Simulation summary

Compound  Space group  Case  experiment  Method  Remark  Result
BaAu2BiSb  P4/nmm, tetragonal  -  -  DFT-HSE06  -  density of states within about 0.2 eV of the Fermi level 0.342 states/eV per atom
Sr2RuZnO6  C2/m  Hg substituting for Zn, 1 in 4  -  DFT (LDA)  -  density of states within about 0.4 eV of the Fermi level 0.456 states/eV per atom; spin polarisation near the Fermi level 42.11 %; net spin moment of the cell 7.616 μB; largest spin moment on one atom 1.116 μB
Co3Pd5  P4/mmm, tetragonal  cobalt-site iridium (IrCo) (site 2 of 2), 8.33% Ir doping  -  DFT (LDA)  -  density of states within about 0.4 eV of the Fermi level 1.225 states/eV per atom; spin polarisation near the Fermi level -57.04 %; net spin moment of the cell 27.61 μB; largest spin moment on one atom 2.001 μB
Ca2Ni12P7  P-6  -  -  optB88-vdW  -  density of states within about 0.4 eV of the Fermi level 0.550 states/eV per atom
SmRu2Ge2  I4/mmm  -  -  DFT-HSE06  -  theoretical band gap 0.00 eV
LiLuNiGe  F-43m  -  -  DFT-r2SCAN  -  lattice constant a 6.167 Å; density 8.868 g/cm³; mean distance to the nearest neighbour 2.671 Å; shortest distance between two atoms 2.671 Å
Zr2PdGa  P4/mmm  -  -  AM05  -  density of states within about 0.4 eV of the Fermi level 0.743 states/eV per atom
L21 NbCo2Ga  -  -  saturation moment per atom = 0.3475 μB  SCAN  -  net moment 0.50 μB/atom
Ag5Cu  P-3m1, trigonal  copper-site lithium (LiCu), 1/4 substitution  -  TM  -  density of states within about 0.4 eV of the Fermi level 0.257 states/eV per atom
Y2HfPt3Si4  P-4m2, tetragonal  neutral hafnium self-interstitial (Hf_i), 30-atom supercell, elemental reference states  -  DFT-HSE06  doubtful: it includes the strain energy of another functional's geometry  defect formation energy 3.20 eV
RbTl2F7 (100)  Cmmm, orthorhombic  slab thickness = 6.9 Å  -  DFT-PBEsol  -  electron affinity 6.19 eV
Al5BN3As3  P3m1, trigonal  arsenic-site tellurium (TeAs) (site 3 of 3), 1/12 substitution  -  DFT-r2SCAN  -  lattice constant a 3.391 Å; lattice constant c 17.65 Å; mean distance from the doped site to its 4 nearest neighbours 2.645 Å; change in volume per atom 0.009 %
WSTe (001)  F-43m, cubic  slab thickness = 15.2 Å  -  DFT (LDA)  -  work function 4.90 eV
CaCu4P2  R-3m  O substituting for P, 1 in 8  -  MS-PBEl  doubtful: it includes the strain energy of another functional's geometry  substitution energy -0.91 eV
M-YTaO4  C2/c, monoclinic  tantalum-site scandium (ScTa), 1/4 substitution  -  DFT-PBEsol  -  substitution energy 3.92 eV
Mg2Ir3Zn3  Amm2  (010) surface, 5.9 Å film  -  DFT (LDA)  doubtful: it includes the strain energy of another functional's geometry  surface energy 2.20 J/m2
Sr2TiGaO6  Fm-3m, cubic  neutral vacant strontium site (VSr), 30-atom supercell, elemental reference states  -  MACE-MPA-0 (machine-learned potential)  -  defect formation energy 8.30 eV
Sr2PdIn2Sn4  I4/mmm, tetragonal  -  -  vdW-DF-C09  -  density of states within about 0.2 eV of the Fermi level 0.522 states/eV per atom
ScInF4  C2/c  Hg substituting for In, 1 in 6  -  DFT-PBEsol  -  net spin moment of the cell 1 μB; largest spin moment on one atom 0.216 μB
YNi4Sn6  I-42m  (001) surface, 4.6 Å film  -  PBEsol+DMFT  -  theoretical band gap 0.00 eV
Ta2CrFeRu2  C2/m, monoclinic  -  -  DFT-PBEsol  -  volume 14.1 Å³/atom
IrAl6Si2 (10-10)  P-62m, hexagonal  slab thickness = 11.5 Å  -  DFT-r2SCAN  -  density of states within about 0.2 eV of the Fermi level 0.228 states/eV per atom
Cs2TeCl4I2  I4/mmm, tetragonal  neutral iodine on the tellurium site (ITe), 36-atom supercell, elemental reference states  -  DFT-r2SCAN  -  defect formation energy 2.80 eV
Ta2Ni3Zn (10-10)  P6_3/mmc, hexagonal  slab thickness = 12.6 Å  -  DFT-PBEsol  -  work function 4.49 eV